First-principles data

PtLi7 [Fm-3m, no. 225], in the unit cell of PtAg7 by r2SCAN -> ⟨dNN⟩ 2.882 Å, mean distance d_avg of the 12 nearest atoms from the Li site 2.882 Å
α-BaZrP2O8 [C2/m, no. 12] by r2SCAN -> atomic volume 15.0 Å³/atom
HfZr3Co4Fe4In4 [P-43m, no. 215] by PBEsol -> formation energy per atom -0.20 eV per atom
CsGeBiI6 [P312, no. 149] by PBEsol -> formation energy per atom -0.85 eV per atom
BaCuPTe4 [I-4, no. 82] by PBEsol -> K0 25 GPa
Fe4CoMn4 [I4/mmm, no. 139] by PBEsol -> formation energy per atom 0.03 eV per atom
ZrVMoN3 [I4mm], on the lattice of ZrTiMoN3 by r2SCAN (remark: doubtful: the cells may be in different spin or electronic states, so their differences needn't come from the stated change) -> magnetization M 0.13 Bohr magnetons per atom
TiMoS2Te2 [P-6m2, no. 187], under biaxial strain of +1.5% in the (0001) plane by rev-vdW-DF2 -> atomic volume 22.1 Å³/atom
Mo2Ga2C [P63/mmc, no. 194] by PET-OMAD-S (machine-learned potential) (remark: without LO-TO splitting) -> highest optical phonon frequency at Γ 641 cm^-1
NbW2Mo4 [C2/m, no. 12] by PET-MAD-S 1.6 (machine-learned potential) -> Hill-averaged shear modulus GH 96.49 GPa, Young's modulus E in the Hill approximation 247.2 GPa, Poisson's ratio (Voigt–Reuss–Hill average) 0.281, isotropic aggregate VP 5.047 km/s, transverse elastic wave velocity in the polycrystal 2.785 km/s, θD from the mean sound velocity 365.9 K
Pb5SnSe6 [P-3m1], +1% uniaxial strain along [0001] by r2SCAN -> atomic volume 29.2 Å³/atom
Nb3VCr2Co2 [Cmmm, no. 65] by PET-OMat-S (machine-learned potential) -> transverse elastic wave velocity in the polycrystal 2.410 km/s, θD from the mean sound velocity 336.7 K
InAlTe2 [Cm] by MACE-MPA-0 (machine-learned potential) -> Hill-averaged shear modulus GH 10.37 GPa, Young's modulus E in the Hill approximation 25.59 GPa, Poisson's ratio (Voigt–Reuss–Hill average) 0.233, isotropic aggregate VP 2.468 km/s, transverse elastic wave velocity in the polycrystal 1.455 km/s, θD from the mean sound velocity 148.7 K
A15 V3Co, under biaxial strain of -2% in the (110) plane by HISS -> theoretical band gap Eg 0.00 eV
Ta3Nb2CrC6 [P3m1, no. 156] by PET-OMat-S (machine-learned potential) -> formation energy per atom -0.45 eV per atom
lithium superoxide [P42/mnm, no. 136] by HSE06 -> theoretical band gap Eg 0.00 eV
Zr3O [P6322], at 15 GPa by PBEsol -> atomic volume 16.0 Å³/atom; vs lab value: Zr3O (R-3c) at ambient pressure: volume = 17.83 Å³/atom (diffraction)
TaVS2Se2 [R3m] by optB88-vdW -> magnetization M 0.14 Bohr magnetons per atom
TiNbCu4Al2 [P4/mmm, no. 123], under biaxial strain of +1% in the (001) plane by PET-OMat-S (machine-learned potential) -> atomic volume 14.0 Å³/atom
Na5CuN2 [I4/mmm], -0.5% uniaxial strain along [001] by MACE-MPA-0 (machine-learned potential) -> elastic strain energy 0.165 meV atom⁻¹, axial stress under uniaxial loading (tensile positive) -0.458 GPa
CsRb2RhO4 [I-4m2, no. 119], -3% strain applied along the [001] axis by mBEEF -> magnetization M 0.25 Bohr magnetons per atom
pyrite-type nickelous fluoride, moments at tetrahedral angles by PBEsol -> magnetization M 0.00 Bohr magnetons per atom
Be4Hg3S6Se [R3m, no. 160] by r2SCAN -> atomic volume 19.4 Å³/atom
V6CuCo [Pm-3] by BEEF-vdW -> atomic volume 12.8 Å³/atom
Sn3Ge2Si7 [P3m1], -1% biaxial strain in the (11-20) plane by r2SCAN -> theoretical band gap Eg 0.25 eV
Cs2UO4 [Cmmm] by r2SCAN -> crystal density 4.993 g/cm^3, ⟨dNN⟩ 2.320 Å, a 9.192 Å, cell length b 11.45 Å, length of lattice vector c 3.588 Å, mean distance d_avg of the 6 nearest atoms from the Cs site 3.054 Å; vs lab value: Cs2UO4 (I4/mmm): density = 6.59 g/cm³ (ceramic, 298 K, theoretical density from X-ray lattice parameters, spark plasma sintered sample, powder XRD)
PbHfSiO5 [C2/c, no. 15] by PBEsol -> atomic volume 13.5 Å³/atom
CrV3P4 [Pm, no. 6] by optB88-vdW -> N(E) within ~0.2 eV of EF 0.541 states/eV per atom
Ag5PO4F2 [Amm2, no. 38] by r2SCAN (remark: doubtful) -> hole eff. mass (directional harmonic avg.) 1.739 m_e
Si6CSn4Ge [P1, no. 1], under biaxial strain of -1% in the (010) plane by r2SCAN -> atomic volume 22.2 Å³/atom
Eu2ReTc3 [P63/mmc, no. 194] by PBE+U -> largest on-site spin moment 6.650 μB
Mg2HfTiN4 [P1] by r²SCAN-L (remark: doubtful: the cells may differ in a second way, such as a distortion that only some of them made, so their differences needn't come from the stated change) -> conduction-band effective mass 0.51 m_e